DFT results

crystal & symmetry & case & theory & remark & result & observed \\
\hline
In3GaP4 & I-42m & on the lattice of In3GaAs4 & DFT-HSE06 & - & calculated lowest direct band-gap energy E$_{dir}$ 0.928 eV & In0.75Ga0.25P (P63mc): band gap = 1.6 eV (nanostructure, 10 K, photoluminescence assigned to band-to-band emission) \\
Zn5CdS2Se4 & P1 & - & Stillinger-Weber (force field) & without LO-TO splitting & highest phonon wavenumber at q = 0 (without LO–TO splitting) 436 cm^-1 & - \\
ZrSc$_4$Se & C2/c, #15 & - & DFT-PBEsol & - & near-Fermi-level density of states (DOS, window half-width ≈ 0.4 eV) 1.073 states/eV per atom & - \\
CoRh$_2$ & C2/m, #12 & uniaxially strained by -1.5% along [010] & DFT-PBEsol & - & first-shell Rh bond distance (max.) 2.692 Å; average lateral strain 0.423 % & - \\
Co$_5$Pt$_2$Fe$_7$ & P4/mmm, #123 & under 12 GPa & DFT-PBEsol & - & magnetization M 1.97 Bohr magnetons per atom & - \\
PtNiCa$_2$O$_6$ & P-3m1, #164 & - & DFT-PBEsol & - & enthalpy of formation -1.61 eV/atom & - \\
Y3GaO6 & Cmc21 & +2.4% uniaxial strain along [100], other dimensions held & DFT-HSE06 & - & calculated lowest direct band-gap energy E$_{dir}$ 5.397 eV; strain energy 6.301 meV/atom; uniaxial tensile stress (negative in compression) 6.195 GPa & unstrained Y3GaO6 (Cmc21): band gap = 5.49 eV (powder, UV-visible absorption) \\
WK$_4$O$_5$ & I4, #79 & +2% biaxial strain parallel to (110) & DFT (LDA) & - & electron effective mass m* 0.65 m_0 & - \\